With PBE0@PBE, we obtain for LaYO3 [P3m1] (+3% biaxial strain in the (0001) plane, other dimensions held) a calculated band gap of 6.5 eV. With HSE06, we obtain for half-Heusler ZrCoBi a calculated band gap of 1.3 eV. With HSE06@PBE, we obtain for rhombohedral Sb$_2$Se$_2$Te [R3m] (+2% equibiaxial strain in (0001), other strain components zero) a calculated band gap of 0.3 eV. With PBE0@PBE, we obtain for trigonal zinc silicon nitride (ZnSiN$_2$) [P3m1] (under biaxial strain of +2.25% in the (0001) plane) a calculated band gap of 2.5 eV. Calculations on hexagonal TaWN$_2$ [P$\bar{6}$] (at the lattice parameters of TaNbN$_2$) with rev-vdW-DF2 yield a calculated band gap of 0.0 eV. With HSEsol, we obtain for NaMgP [P63mc] a calculated band gap of 1.5 eV. With PBE0@PBE, we obtain for orthorhombic MgZn$_2$O$_3$ [Cmc2$_1$] (Cmc21 ordered phase, 56% dissimilar pairs) a calculated band gap of 4.0 eV. Measurements on MgZn2O3 (alloy, P63mc) find a band gap of 3.99 eV (film, optical transmission). With mBJ, we obtain for cubic perovskite potassium trifluoronickelate [Pm$\bar{3}$m] ([110] axis strained uniaxially by -1.2%) a calculated band gap of 6.4 eV. In experiments on unstrained KNiF3 (cubic perovskite, Pm-3m), the band gap is 6.2 eV (approximate value). With HSEsol, we obtain for hexagonal germanium(II) selenide (GeSe) [P6$_3$mc] a calculated band gap of 1.2 eV. When GeSe (Pnma) is measured, the band gap is 1.0 eV (single crystal, optical absorption). With r2SCAN0, we obtain for tausonite (strontium titanium oxide) a calculated band gap of 4.5 eV. In experiments on SrTiO3 (Pm-3m), the band gap is 3.2 eV (bulk). With LDA, we obtain for orthorhombic MgSnV$_2$O$_8$ [Amm2] a calculated band gap of 0.7 eV. With PBE, we obtain for tetragonal CoCuAl$_2$ [P4/mmm] (under an applied pressure of 5 GPa) a calculated band gap of 0.0 eV. With r2SCAN, we obtain for Ti3AlC [Pm-3m] (at 2 GPa) a calculated band gap of 0.0 eV. With GLLB-SC, we obtain for tetragonal SnSi$_5$Ge$_6$ [P$\bar{4}$m2] (under +1.12% shear between [110] and [001]) a calculated band gap of 0.6 eV. Calculations on a 2D form of In$_3$GaTe$_4$ with PBE yield a calculated band gap of 1.3 eV. Calculations on trigonal ScInAl$_2$N$_4$ [P3m1] (under biaxial strain of -2% in the (10$\bar{1}$0) plane) with HSE06 yield a calculated band gap of 2.7 eV. Calculations on tetragonal Zn$_2$SSe [P$\bar{4}$m2] (P$\bar{4}$m2 ordered phase, 33% dissimilar pairs) with r2SCAN yield a calculated band gap of 2.2 eV. With GW (G0W0 from PBE), we obtain for calcite-type indium(III) borate [R$\bar{3}$c] (under biaxial strain of -1.5% in the (0001) plane) a calculated band gap of 5.0 eV. As measured, unstrained InBO3 (calcite type, R-3c) has a band gap of 5.3 eV (powder). Calculations on orthorhombic Co$_3$Ag [Imm2] (under +4.5% shear between [001] and [010]) with PBEsol yield a calculated band gap of 0.0 eV. With HSE06@PBE, we obtain for orthorhombic GeSi$_3$O$_8$ [Fmm2] a calculated band gap of 6.7 eV. Calculations on trigonal Na$_2$BaMgP$_2$O$_8$ [P$\bar{3}$] (under biaxial strain of -0.75% in the (0001) plane) with rSCAN yield a calculated band gap of 5.8 eV. With r2SCAN, we obtain for a 2D form of W$_2$VS$_4$Se$_2$ a calculated band gap of 0.0 eV. Calculations on In8TeSSe6 [P3m1] with r2SCAN+rVV10 yield a calculated band gap of 0.7 eV. Calculations on Rb2SnBr3I3 [Fmm2] (on the lattice of Cs2SnBr3I3) with PBE yield a calculated band gap of 0.6 eV. With HSE06@PBE, we obtain for hexagonal WMoSe$_2$Te$_2$ [P$\bar{6}$m2] a calculated band gap of 1.2 eV. With HSE06, we obtain for Pb2BiVO6 [P4/mmm] (at 12 GPa) (remark: not the ground state) a calculated band gap of 0.0 eV. Calculations on a 2D form of tungsten(IV) sulfide (WS$_2$) (+2% in-plane biaxial strain) with GLLB-SC yield a calculated band gap of 1.8 eV. Calculations on a 2D form of BiInSe$_2$Te (-0.5% in-plane biaxial strain) with GLLB-SC (remark: doubtful: the k-points may have missed a band edge, or a crossing of bands) yield a calculated band gap of 1.6 eV. With PBEsol, we obtain for hexagonal Co$_2$NiCu [P$\bar{6}$m2] a calculated band gap of 0.0 eV. Calculations on SSeSn3Te [P3m1, No. 156] with PBEsol yield a calculated band gap of 0.0 eV. With HSEsol, we obtain for W2MoSi6 [C222] a calculated band gap of 0.3 eV. With LDA, we obtain for monoclinic TiSeTe [Pm] a calculated band gap of 0.0 eV.